Calculated properties

| Compound | Symmetry | Case | Theory | Remark | Result | experimental value |
|---|---|---|---|---|---|---|
| brownmillerite barium indium oxide | - | - | DFT-r2SCAN | - | energy separation to the next conduction band at the CBM 2.52 eV; smallest separation ΔE_min to the next band for near-edge hole states 0.50 eV; effective hole mass mh* along the direction of smallest mass 0.43 m₀; splitting between the spin-up and spin-down valence band maxima 0.00 eV; energy separation between the highest and second-highest valence bands at the VBM k-point 0.57 eV | - |
| orthorhombic Ra2CoO3 | Immm, orthorhombic | - | DFT-HSE06 | - | calculated energy gap 2.29 eV | - |
| Rh2O3(II)-type aluminum(III) oxide | - | - | DFT-HSE06 | - | calculated energy gap 7.56 eV | Al2O3 (α, R-3c): band gap 8.8 eV (300 K) |
| triclinic Ni7PdSi8 | P-1, triclinic | (02-1) facet, spin polarization neglected | DFT-r2SCAN | - | surface energy 1.82 J/m² | - |
| tetragonal AgZn2AlS4 | I-42m, tetragonal | - | ensemble Monte Carlo (on r2SCAN's valleys corrected by HSE06) | - | mean electron velocity over the first 50 nm of travel (E = 100 kV/cm) 2.00 10⁷ cm/s; electron drift velocity under an applied field of 100 kV/cm 1.76 10⁷ cm/s | - |
| chalcopyrite magnesium silicon diphosphide | - | - | AMSET (on r2SCAN's bands) | - | electron mobility in the photodiode 406.9 cm² V⁻¹ s⁻¹; photodiode hole mobility μh 208.7 cm² V⁻¹ s⁻¹ | - |
| stannite-type CuZn2GaSe4 | - | - | a photodiode's simulation (drift-diffusion, with HSE06's gap and carriers and r2SCAN's spectrum) | - | bandwidth × quantum efficiency 0.00 GHz; quantum efficiency at a wavelength of 980 nm 0.00 % | - |
| CuAu-I ordered InGaAs2 | P-4m2, tetragonal | - | DD-RSH-CAM with spin-orbit coupling | - | calculated energy gap 0.68 eV | Ga0.5In0.5As (alloy, F-43m): band gap 0.75 eV |
| hexagonal Ba3(BO3)As | P6_3/mmc, hexagonal | - | AMSET without the carriers' screening of phonons (r2SCAN's bands fitted to HSE06's, with spin-orbit coupling) | - | μh (AMSET, 900 K) 2 cm² V⁻¹ s⁻¹; AMSET power factor S²σ at optimal hole doping at 900 K 5.0 μW/(cm K²); thermoelectric power from AMSET for 10¹⁹ holes/cm³ at 900 K 512 uV/K; p-type zT_max at 900 K for an assumed κ_lat 0.40; AMSET hole mobility along the second-best axis at 900 K 0.0 cm² V⁻¹ s⁻¹; inverse hole lifetime due to polar phonons in the impurity-free crystal at 900 K 871.3 per ps | - |
| monoclinic BiInSe3 | P2_1/m, monoclinic | - | Boltzmann equation in r2SCAN+rVV10 | - | fractional contribution of intermode tunnelling to κph at T = 300 K from the phonon Boltzmann equation in r2SCAN 18.63 %; anisotropy factor κ_lat(max)/κ_lat(min) at T = 300 K from the BTE with the r2SCAN meta-GGA 2.03; lattice contribution to the thermal conductivity along the least conducting axis at 300 K, calculated by solving the BTE with the r²SCAN functional 0.69 W/(m·K); mean relative spectral width of the phonon modes at 300 K from Boltzmann transport theory at the r²SCAN level 4.57 %; BTE-calculated mean phonon thermal conductivity κph at 300 K using the r²SCAN functional 1.07 W/(m·K) | - |
| orthorhombic Ca2InN | Cmcm, orthorhombic | element: In | r2SCAN, harmonic | - | one-dimensional root-mean-square displacement of indium at 298 K from r2SCAN 0.146 Å | - |
| orthorhombic Sr2Pd3Bi5 | Ibam, orthorhombic | (010) facet | r2SCAN+rVV10 | - | workfunction 3.74 eV | - |
| orthorhombic cobalt phosphoselenide (CoPSe) | Pbca, orthorhombic | - | r2SCAN+rVV10 | - | net spin moment 0.00 μ_B/atom | - |
| Zn2GeSiP4 | I-4 | - | r2SCANh | - | net spin moment 0.00 μ_B/atom | - |
| α-germanium(II) selenide | - | - | r2SCAN+D4 | - | average volume per atom 23.9 Å^3/atom | volume 22.57 Å³/atom (diffraction) |
| HfVF6 | Fm-3m | - | DFT-r2SCAN | - | net spin moment 0.00 μ_B/atom | - |
| Sr6HfO8 | Fm-3m | - | an optimally tuned hybrid (PBE-based, with a spin-orbit correction) | - | offset of the lowest direct gap above the band gap, calculated with the optimally tuned hybrid 0.00 eV | - |
| rhombohedral ScCr(BO3)2 | R-3, rhombohedral | - | DFT-r2SCAN | - | phonon mean-free-path at a normalised accumulated thermal conductivity of 0.5 at 300 K (Peierls–Boltzmann equation, r²SCAN) 52.1 nm; four-phonon contribution to the total scattering rate of heat-carrying phonons at 300 K (BTE, r2SCAN) 3.2 % | - |
| orthorhombic Sc3SeS2 | Immm, orthorhombic | - | PBEsol, harmonic | - | lowest non-acoustic phonon frequency at Γ using the PBEsol functional (negative values denote imaginary modes) 81 cm-1; GGA-PBEsol frequency of the top Gamma-point phonon excluding the LO shift 336 cm-1; PBEsol-calculated frequency of the lowest-lying cell-doubling phonon (negative for an unstable mode) 52 cm-1; PBEsol frequency of the most unstable phonon mode (negative, or 0 if no mode is unstable) 0 cm-1; maximum lattice vibrational frequency at the PBEsol level 336 cm-1; average phonon wavenumber in GGA-PBEsol 203 cm-1 | - |
| orthorhombic ScInSe3 | Cmc2_1, orthorhombic | - | derived from AMSET without the carriers' screening of phonons (r2SCAN's bands fitted to HSE06's, with spin-orbit coupling), and from the phonons' Boltzmann equation (r2SCAN+rVV10) | - | dimensionless figure of merit at 900 K, optimised over electron concentration, with the phonon thermal conductivity scaled from 300 K 0.75 | - |
| orthorhombic barium yttrium oxide (BaY2O4) | Pnma, orthorhombic | - | DFT-HSE06 | - | calculated energy gap 4.86 eV | - |
| hexagonal tantalum(IV) telluride (TaTe2) | P6_3/mmc, hexagonal | wavelength: 633, thickness: 10 | r2SCAN, from the optical spectrum | - | free-carrier plasma frequency ωp 2.82 eV | TaTe2 (C2/m): plasma energy 2.83 eV (in the basal plane, 300 K, ab-plane reflectance) |
| trigonal In4Sb2S9 | P-3c1, trigonal | - | DFT-HSE06 | - | average volume per atom 23.3 Å^3/atom | - |
| BiScO4 | P2/c | no spin | DFT-HSE06 | - | average volume per atom 12.5 Å^3/atom | - |
| hexagonal CeRu3B2 | P6/mmm, hexagonal | - | DFT-r2SCAN | - | ρ 9.79 g/cm³; energy relative to competing phases -23 meV atom⁻¹; cohesive energy 6.41 eV atom⁻¹; N(EF) 0.65 per eV per atom | - |
| orthorhombic ZrSb | Cmcm, orthorhombic | - | r2SCAN, for the best-conducting or the mean polarisation | above a zero of ε1 at 0.32 eV that is too damped to count | lowest plasmon energy for the most conductive or the average polarisation 17.06 eV | - |
| Ni3Ge2 | R-3m | - | r2SCAN, harmonic | - | maximum phonon frequency (r2SCAN) 353 cm-1; lowest cell-doubling phonon frequency (r2SCAN, negative if imaginary) 67 cm-1; edge wavenumber ratio ν_high/ν_low for the first gap in the r2SCAN lattice vibration spectrum (1 in the absence of a gap) 1; one-dimensional root-mean-square displacement of germanium at 0 K from r2SCAN 0.0391 Å; Ge phonon band center from r2SCAN 175 cm-1; mean force constant of Ge (r2SCAN) 147 N/m | - |
| monoclinic La2O(CN2)2 | C2/c, monoclinic | - | r2SCAN+rVV10 | - | ρ 5.02 g/cm³; energy relative to competing phases -18 meV atom⁻¹; cohesive energy 6.62 eV atom⁻¹ | - |
| kesterite Ag2ZnGeS4 | I-4, tetragonal | - | DFT-HSE06 | - | average volume per atom 21.8 Å^3/atom | - |
| GaGeBr | Cmcm | - | HSEsol | - | formation energy -0.43 eV atom⁻¹ | - |
| PaN | Fm-3m | - | r2SCAN+rVV10, for the best-conducting or the mean polarisation | above a zero of ε1 at 1.41 eV that is too damped to count | lowest plasmon energy for the most conductive or the average polarisation 13.95 eV | - |
| tetragonal ThRu2Si2 | I4/mmm, tetragonal | (105) facet | r2SCAN+rVV10 | - | surface energy 2.16 J/m² | - |